Computed values

MgZrAs₂Se₆ in Pm was studied in r2SCAN+rVV10, where its net magnetization equals 0.00 μB/atom. gadolinium indium oxide (GdIn₃O₆) in R3 was studied in r²SCAN, where its V/N equals 13.3 Å³ per atom. Experimentally, CuAlSe2 (I-42d) has a band gap of 2.67 eV (chalcopyrite). Within HSE, chalcopyrite copper aluminum diselenide is found to have a computed direct band gap of 2.33 eV. lanthanum palladium sulfide (La₂PdS₅) in P1̄ was studied in r2SCAN+rVV10, where its computed energy band gap equals 0.51 eV. Within r²SCAN, Ti3Ni5B2 in P4/mbm is found to have a net magnetization of 0.26 μB/atom. Within r2SCAN+U, Ti2TcO6 in P-421m is found to have a net magnetization of 0.00 μB/atom. Within r²SCAN, intermetallic Fe₂IrBe in P4/nmm is found to have a computed energy band gap of 0.00 eV. Within r²SCAN, copper gallium oxide (Cu₂Ga₂O₅) in P1̄ is found to have an E_f of -1.47 eV/atom. Measurements on TiFe (Pm-3m) find a volume of 13.18 Å³/atom (diffraction). Within r²SCAN, TiFe in Pm-3m is found to have a V/N of 12.7 Å³ per atom. Within r2SCAN+rVV10, AlO(NO3) in Pbca is found to have a computed direct band gap of 4.36 eV. sodium tantalum oxide (Na₇TaO₆) in R3 was studied in r²SCAN, where its E_f equals -1.95 eV/atom. BaMoAgP3 in Pm was studied in r²SCAN, where its E_f equals -0.66 eV/atom. Experiment gives Nb2Se3 (Mo2S3 type, P21/m) a density of 7.012 g/cm³ (X-ray density, X-ray diffraction). Within r²SCAN, Nb2Se3 in P6322 is found to have a density of 6.65 g/cm³, an energy relative to competing phases of 5 meV atom⁻¹ and a cohesive energy of 5.12 eV/atom. Within r2SCAN+DMFT at 600 K with a fixed double counting, paramagnetic, molybdenum chromium silicide (MoCrSi) in Pnma (double counting: fixed, bands: r2scan, kelvin: 600) is found to have a DMFT gap in the paramagnetic phase of 0.0 eV, a DMFT mass enhancement of 1.42, a linear specific-heat coefficient γ (DMFT, per f.u.) of 12.3 mJ/(mol K²), a max. long-lived local moment mz (DMFT, PM phase) of 0.60 μB and a largest single-axis instantaneous local moment from dynamical mean-field theory of 2.01 μB. Within r²SCAN, gallium silicide (GaSi₃) in I4̄2d is found to have an E_f of 0.18 eV/atom. Within r2SCAN+rVV10, WSe₃ (tungsten triselenide) in P2₁ (no spin) is found to have a V/N of 23.4 Å³ per atom. Within r²SCAN, ZrP in Fm-3m is found to have a net magnetization of 0.00 μB/atom. Within r²SCAN, Cr4GaC2As in P63/mmc is found to have a largest atomic magnetic moment of 1.97 μB, a μ0M of 0.01 T, an abs((N_↑ − N_↓)/(N_↑ + N_↓)) at EF of 56 % and an energy advantage of parallel spin alignment over the best alternative arrangement of -118 meV per magnetic atom. Within r2SCAN+U, Ni2HfO4 in P4/nmm is found to have a density of 8.67 g/cm³ and an energy relative to competing phases of 250 meV atom⁻¹. copper ruthenium oxide (CuRuO₃) in Imm2 was studied in r²SCAN, where its density equals 7.02 g/cm³, its energy relative to competing phases equals 92 meV atom⁻¹, its cohesive energy equals 4.67 eV/atom and its Fermi-level density of states equals 0.28 per eV per atom. Within r²SCAN, aluminum nitride (Al₂N) in Pm is found to have a density of 3.00 g/cm³, an energy relative to competing phases of 48 meV atom⁻¹, a cohesive energy of 5.03 eV/atom and a Fermi-level density of states of 0.12 per eV per atom. BiMnF6 in C2/m was studied in r2SCAN+U+rVV10 (remark: the magnetic order is undecided), where its net magnetization equals 0.50 μB/atom. CaSiAs2S6 in Cm was studied in r²SCAN, where its computed energy band gap equals 2.36 eV. bismuth platinum gallium selenide (BiPtGaSe₄) in Pnma (no spin) was studied in r2SCAN+rVV10, where its E_f equals -0.49 eV/atom. ordered FeGe₀.₂Si₀.₈ in R3̄m was studied in r²SCAN, where its relative increase in magnetic moments upon 1% volume expansion equals 11.14 %. Sn(OH)Br in P3₁ was studied in r2SCAN+rVV10, where its net magnetization equals 0.00 μB/atom. Hf₂GeO₂ in P2₁/m was studied in r²SCAN, where its density equals 10.18 g/cm³, its energy relative to competing phases equals 108 meV atom⁻¹, its cohesive energy equals 6.91 eV/atom and its Fermi-level density of states equals 0.11 per eV per atom. Within r2SCAN+rVV10, nickel gallium antimonide (Ni₃Ga₂Sb₄) in P4/mmm is found to have a density of 7.75 g/cm³, an energy relative to competing phases of 229 meV atom⁻¹, a cohesive energy of 3.60 eV/atom and a Fermi-level density of states of 0.48 per eV per atom. neodymium titanium antimonide (NdTi₅Sb) in R3m was studied in r²SCAN (remark: 4f moments left out), where its net magnetization equals 0.00 μB/atom. Within r²SCAN, chromium hafnium nitride (CrHf₂N₂) in I4/mmm is found to have a largest atomic magnetic moment of 1.94 μB, a μ0M of 0.44 T, an abs((N_↑ − N_↓)/(N_↑ + N_↓)) at EF of 74 % and an energy advantage of parallel spin alignment over the best alternative arrangement of 33.8 meV per magnetic atom. Within HSE, Rb₆As₂TeSe₃S₄ in P2₁/m is found to have a computed direct band gap of 2.65 eV, a density of 3.28 g/cm³ and an energy relative to competing phases of 23 meV atom⁻¹. Within HSEsol, (NO2)2Zr4(NO3)(PO4)2(OH)F10 in P1 is found to have a V/N of 18.4 Å³ per atom.